Calculated properties

When C4H8CuN2O4 (P21/c) (at 6 GPa) is calculated with HSE06+D3, the net magnetization is 0.05 μ_B/atom. When Cs1 I6 Mn1 Sc1 (P312, trigonal) (biaxially strained by +3% in the (0001) plane, cell otherwise fixed) is calculated with MGGAC, the net magnetization is 0.56 μ_B/atom. We ran LDA on HfZrMoTiO8 (P222) and found that its net magnetization is 0.16 μ_B/atom. When Ni7 Pt1 (P-6m2, hexagonal) is calculated with HISS, the net magnetization is 0.82 μ_B/atom. When EuSi2 (I41/amd) is calculated with r2SCAN, the net magnetization is 2.30 μ_B/atom. When UGeSe (I4/mmm) (+1.5% uniaxial strain along [001]) is calculated with HSE06, the net magnetization is 0.71 μ_B/atom. We ran LDA on Al1 Rh1 U1 (P-62m, hexagonal) and found that its net magnetization is 0.54 μ_B/atom. As measured, it has a saturation moment per atom of 0.35 μB (single crystal, 2 K, SQUID magnetometry). We ran PBE+U on In3 O9 V2 (P2_1, monoclinic) and found that its net magnetization is 0.07 μ_B/atom. When Co4 Fe1 Hf1 (F-43m, cubic) is calculated with PBEsol, the net magnetization is 1.25 μ_B/atom. We ran r2SCAN on Co1 Fe5 Ni1 (R3m, rhombohedral) (biaxially strained by +4.5% in the (10-10) plane, cell otherwise fixed) and found that its net magnetization is 2.28 μ_B/atom. We ran r2SCAN on HfFeNi6 (P4/mmm) and found that its net magnetization is 0.65 μ_B/atom. When Hf4 Mo1 Nb1 Se6 Te6 (P1, triclinic) is calculated with rVV10, the net magnetization is 0.05 μ_B/atom.